Calculated properties

## W2Nb in P-3m1
PBEsol results
volume per atom: 16.2 Å3/atom

## CaMg2Bi2 in P-3m1
PBEsol results
volume per atom: 29.5 Å3/atom
observed: volume = 29.76 Å³/atom (diffraction)

## InAlPSb in P3m1
PET-OMAD-S (machine-learned potential) results
volume per atom: 27.1 Å3/atom

## YGa2 in P6/mmm
PBEsol results
volume per atom: 20.2 Å3/atom
observed: volume = 21.05 Å³/atom (diffraction)

## CSi7 in R3m
PBEsol results
volume per atom: 17.5 Å3/atom

## TiWN2 in P-6m2
r2SCAN results
volume per atom: 9.9 Å3/atom

## cubic CdF2
PBEsol results
volume per atom: 13.1 Å3/atom
observed: volume = 13.03 Å³/atom (diffraction)

## Li3Cu in Pm-3m
PBEsol results
volume per atom: 14.7 Å3/atom

## RhPtAl2 in P4/mmm
PBE results
volume per atom: 14.2 Å3/atom

## WMoCSi in P3m1
LDA results
volume per atom: 12.1 Å3/atom

## β-cristobalite SiO2 in I-42d, -3% (001) biaxial strain
non-SCC DFTB (tight binding) results
volume per atom: 13.4 Å3/atom
observed: unstrained SiO2 (P3121): volume = 12.58 Å³/atom (diffraction)

## Au in Fm-3m
PBE results
volume per atom: 17.9 Å3/atom
observed: volume = 16.88 Å³/atom (293 K, diffraction)

## RuCu in P-6m2
PBEsol results
volume per atom: 12.6 Å3/atom

## rocksalt PbSe, +1.5% (001) biaxial strain
PET-OMAD-S (machine-learned potential) results
volume per atom: 29.2 Å3/atom
observed: unstrained PbSe (Fm-3m): volume = 28.45 Å³/atom (120 K, diffraction)

## hcp Ag in P63/mmc, under 4.5 GPa pressure
PET-OMat-S (machine-learned potential) results
volume per atom: 17.0 Å3/atom
observed: Ag (P63/mmc) at ambient pressure: volume = 17.81 Å³/atom (diffraction)

## C in R-3m, -1.2% (0001) biaxial strain
rev-vdW-DF2 results
volume per atom: 8.6 Å3/atom
observed: unstrained C (Fd-3m): volume = 5.67 Å³/atom (diffraction)

## zincblende BeSe in F-43m, under 4 GPa pressure
GFN1-xTB (tight binding) results
volume per atom: 16.3 Å3/atom

## LaGa6 in Pm-3m
MS2 results
volume per atom: 27.9 Å3/atom

## PtCuAl2 in P3m1
optB88-vdW results
volume per atom: 15.0 Å3/atom

## VSb2 in I4/mcm
r2SCAN results
volume per atom: 20.0 Å3/atom
observed: volume = 20.18 Å³/atom (293 K, diffraction)

## KNaTe in P4/nmm
PBEsol results
volume per atom: 34.2 Å3/atom
observed: KNaTe (Pnma): volume = 33.78 Å³/atom (diffraction)

## B2 MgAg, +0.8% (110) biaxial strain
PBEsol results
volume per atom: 17.9 Å3/atom
observed: unstrained MgAg (Pm-3m): volume = 17.64 Å³/atom (diffraction)

## D022 VAl3, under uniaxial strain of +3% in the [110] direction
r2SCAN+D3(BJ)-ATM results
volume per atom: 14.6 Å3/atom

## BaAgSF in P4/nmm
PBEsol results
volume per atom: 20.1 Å3/atom